DFT results

| Formula | Symmetry | System | expt. | Method | Remark | Theoretical band gap [eV] |
|---|---|---|---|---|---|---|
| cubic LuRu | Pm-3m | - | - | rev-vdW-DF2 | - | 0.00 |
| Ca4NAsTe | Cmcm | - | - | SOGGA11 | - | 0.93 |
| BaZrS3 | Pm-3m | - | BaZrS3 (distorted perovskite, Pnma): band gap 1.83 eV (powder, diffuse reflectance and transmittance) | hybrid DFT (HSE06) | - | 1.19 |
| tetragonal ThNCl | P4/nmm | - | band gap 3.79 eV (UV-vis diffuse reflectance) | LAK | - | 3.03 |
| orthorhombic YZrCu2 | Amm2 | at the lattice parameters of YZrPd2 | - | HISS | - | 0.00 |
| tetragonal B5N4As | I-4 | at the lattice parameters of B5N4P | - | TASK | - | 3.77 |
| monoclinic Ba2CaWO6 | C2/m | uniaxially strained by +1% along [001] | unstrained Ba2CaWO6 (I4/m): optical gap 3.6 eV (at room temperature, from the onset of optical absorption) | DD-r2SCANH | - | 5.28 |
| wolframite-type NiMoO4 | P2/c | - | band gap 1.7 eV (polycrystal, 295 K, optical reflectance edge) | HSE12s | not the ground state | 3.82 |
| RbPbTlBr6 | P312 | +1.5% biaxial strain in the (11-20) plane | - | GW (G₀W₀@r2SCAN) | - | 3.40 |
| tetragonal TiSiS4 | I41/amd | - | - | TASK | - | 1.24 |
| orthorhombic ZrSi2C3 | Imm2 | uniaxially strained by +1.5% along [010] | - | vdW-DF | - | 0.59 |
| trigonal Er3Sb2Te | P-3m1 | at the lattice parameters of Y3Sb2Te | - | hybrid DFT (HSE06) | doubtful: the cell isn't fully relaxed | 0.00 |